At the r²SCAN+D4 level, trigonal Cd₂GeI₆ (P3̄m1) shows a computed band gap of 2.13 eV.
At the r²SCAN+rVV10 level, monoclinic Cd₁₂GeHg₅S₁₂Se₆ (Cm) shows a volume of 26.3 Å³ per atom.
At the r²SCAN+rVV10 level, monoclinic Ba₂O₃ (C2/m) shows a bulk modulus of 72 GPa.
According to DD-RSH-CAM, as a correction to r²SCAN+rVV10, a (001)-oriented monoclinic cesium magnesium hydride Cs₂Mg₂₅H₅₂ surface (C2/m) has an ionisation energy by DD-RSH-CAM of 3.67 eV and an electron affinity by DD-RSH-CAM of -1.42 eV.
At the r2SCAN level, tetragonal BaNOSc (P4/nmm) shows a volume of 16.8 Å³ per atom.
At the r²SCAN+rVV10 level, monoclinic sodium thiocarbonate (C2/c) shows a volume of 20.7 Å³ per atom.
According to r²SCAN+D4, a (011̄5)-oriented rhombohedral SbTe₂ surface (R3̄m) has a work function of 4.64 eV.
According to r2SCAN, a (31̄2̄1)-oriented rhombohedral indium tungsten oxide In₆WO₁₂ surface (R3̄) (remark: perhaps lowered by a distortion) has a surface energy of 1.01 J/m².
At the r²SCAN+rVV10 level, a (112̄0)-oriented trigonal I₁₂Mg₃Sb₂Sn₃ surface (P3m1) shows a surface energy of 0.29 J/m².
At the r²SCAN+rVV10 level, Na3NbSe4 (P-421c) shows a net magnetic moment of 0.00 μB per atom.
At the r²SCANh level, monoclinic barium aluminum nitride Ba₃AlN₃ (P2₁/c) shows a computed least direct gap of 2.22 eV, a computed band gap with spin-orbit coupling of 2.13 eV, a density of 5.83 g/cm³ and an energy above competing phases of 61 meV/atom.
At the r2SCAN level, rhombohedral Cd₃P₂Se₂Th (R3m) shows an electronic permittivity by r2SCAN of 8.69.
According to r2SCAN, a (100)-oriented orthorhombic Ca₇F₄₈GeTe₈ surface (Imm2) (remark: perhaps lowered by a distortion) has a surface energy of 0.32 J/m².
According to G0W0 from r²SCAN (with r²SCAN's spin-orbit coupling added), orthorhombic strontium bismuth oxide Sr₆Bi₃O (Fmm2) has a computed least direct gap by G0W0 with spin-orbit coupling of 1.05 eV and a computed excess of the least direct gap over the band gap by G0W0 with spin-orbit coupling of 0.23 eV.
According to r²SCAN+rVV10, wurtzite magnesium telluride has a net magnetic moment of 0.00 μB per atom.
According to HSE06, zinc metasilicate ilmenite has a computed least direct gap of 6.18 eV.
According to r2SCAN, monoclinic strontium fluoroberyllate (P2₁/c) has a computed band gap of 8.62 eV.
At the HSE06 level, GeSO4 (Pnma) shows a net magnetic moment of 0.00 μB per atom.
According to HSE06, tetragonal thallium tantalum oxide TlTaO₃ (P4mm) has a computed least direct gap of 1.78 eV.
At the r2SCAN level, trigonal Be₂₇PoS₂₆ (P3m1) shows a formation energy of -1.16 eV per atom.
According to r2SCAN, cubic Lu-Ni compound LuNi (Pm3̄m) has a density of 11.07 g/cm³, an energy above competing phases of 33 meV/atom, a cohesive energy of 4.91 eV/atom and a states at Fermi level of 0.61 per eV per atom.
At the HSE06 with spin-orbit coupling where it matters, over all directions level, monoclinic yttrium oxyorthogermanate (C2/c) (carriers: electrons) shows a mean electron effective mass of 0.47 electron masses.
In experiments on CeN (Fm-3m), the bulk modulus is 135.2 GPa (powder, angle-dispersive synchrotron XRD in diamond anvil cell). At the r2SCAN level, CeN (Fm-3m) shows a bulk modulus of 123 GPa.
At the the RPA on parting layers (on PBEsol's orbitals, with r²SCAN+rVV10's spacing and relaxation) level, tetragonal calcium hexafluorophosphate (P4̄m2) shows an exfoliation energy by the RPA of 5.0 meV/Å².
At the r2SCAN level, orthorhombic calcium molybdenum oxide Ca₃Mo₂O₇ (Cmc2₁) shows a net magnetic moment of 0.00 μB per atom.
Experiment gives Cu2O (Pn-3m) a band gap of 2.17 eV (cubic, 298 K). According to r²SCAN+U, cuprite dicopper oxide has a computed least direct gap of 0.96 eV.
According to r²SCAN+rVV10, Sr4Bi2ScInO12 (P-1) has a density of 6.71 g/cm³, an energy above competing phases of 1 meV/atom and a cohesive energy of 5.18 eV/atom.
According to r2SCAN, tetragonal cesium lanthanum iridium silicide CsLaIr₄Si₄ (P4/nmm) has a shear modulus of 51 GPa and a Young's modulus of 124 GPa.
According to r²SCAN+U, monoclinic rubidium strontium bismuth fluoride RbSrBiF₆ (Cm) has a formation energy of -3.25 eV per atom.
At the r²SCAN+rVV10 level, rhombohedral Cd₇GdSbSe₈Te₇Zn₈ (R3m) shows a shear modulus of 17 GPa and a Young's modulus of 45 GPa.
At the r²SCAN+rVV10 level, Cs3CaSn2Br9 (P-3c1) shows a formation energy of -1.64 eV per atom.
At the r²SCAN+rVV10 level, tetragonal As₃Hf₂Na₂S₂Sc (I4/mmm) (face: (0 0 1)) shows a share of the equilibrium shape on {001} of 49 %.